First-principles data

[PBEsol] B20 RhSn (remark: doubtful): density of states within about 0.2 eV of the Fermi level = 0.238 states/eV per atom
[PET-OMat-S (machine-learned potential)] 2H-LaBr2 (P63/mmc), Sc substituting for La, 1 in 8 (remark: doubtful: it includes the strain energy of another functional's geometry): substitution energy = 1.0 eV
[LDA] Ba2BiTaO6 (I4/m): calculated widest gap near the Fermi level = 2.623 eV, calculated gap between filled and empty levels = 2.623 eV; vs lab value: Ba2BiTaO6 (R-3): band gap = 3.2 eV (film, 40 nm, optical absorption)
[PBEsol] GeSi2N4 (Cc), neutral interstitial Li, 28-atom supercell, referenced to the pure elements: defect formation energy = 3.4 eV
[AM05] Si2N2O (Cmc21), neutral Si vacancy, 30-atom cell, from the pure elements (remark: doubtful: it includes the strain energy of another functional's geometry): defect formation energy = 12.9 eV
[MACE-MPA-0 (machine-learned potential)] Li4HfZrO6 (C2): energy of formation = -2.9 eV/atom
[r2SCAN] SrAg2Si2 (I4/mmm), neutral Si-site vacancy, supercell size: 25 atoms: mean outward shift of the defect site's first shell of neighbours = 0.132 Å, largest shift of a host atom = 0.156 Å
[HSE06@PBE] GaAlN2(010) surface (Pmc2_1), d_slab = 16.5 Å: calculated smallest direct gap = 3.550 eV
[PBE+rVV10L] WMoN2 (Pnnm): calculated band gap = 0.0 eV
[PBEsol] RuSe2 (ruthenium diselenide) (Pnnm), (100) surface, d_slab = 9.8 Å (remark: doubtful: it includes the strain energy of another functional's geometry): surface energy = 1.7 J/m2
[LDA] MgP2O6 (magnesium metaphosphate) (C2/m): bulk modulus = 59 GPa
[LDA] GaAlPSb (R3m), (11-20) surface, 8.2 Å film: electron affinity = 4.3 eV
[RPBE] Sn2GeN4 (P2_1/m) (remark: doubtful: it includes the strain energy of another functional's geometry): energy of formation = 0.4 eV/atom
[PBE] CoNiSi4 (P4/mmm) (remark: doubtful: it includes the strain energy of another functional's geometry): energy of formation = -0.4 eV/atom
[PBE] akimotoite (magnesium metasilicate) (R-3), (10-11) surface, d_slab = 15.6 Å: calculated band gap = 3.5 eV; vs lab value: bulk MgSiO3 (enstatite, Pbca): band gap = 8.8 eV (300 K, normal-incidence specular reflectance)
[vdW-DF] Sr2AgO4(001) surface (I4/mmm), d_slab = 6.2 Å: work function = 4.0 eV
[r2SCAN] Ge2Sc2Te5 (P-3m1), neutral interstitial H, 36-atom supercell, referenced to the pure elements (remark: doubtful: it includes the strain energy of another functional's geometry): defect formation energy = 2.2 eV
[PBE0@PBE] scheelite-type lead(II) tungstate(001) surface (I4_1/a), d_slab = 11.9 Å: electron affinity = 3.2 eV
[rigid-ion Morse (force field)] Li4Si3GeO10 (P1): volume = 12 Å³/atom
[GLLB-SC] Ba2N2C2S2ICl (Pm): calculated band gap = 6.3 eV
[PET-OMAD-S (machine-learned potential)] WRuO4(010) surface (Cmmm), d_slab = 10.3 Å: surface energy = 1.2 J/m2
[PW91] 1T-Li2MnO2(0001) surface, d_slab = 20.9 Å: electron affinity = 0.6 eV
[PBE] HfNb3N4(100) surface (Imm2), d_slab = 6.0 Å: density of states within about 0.2 eV of the Fermi level = 0.588 states/eV per atom
[PBEsol] ZrMoN2 (P-6m2): volume = 11 Å³/atom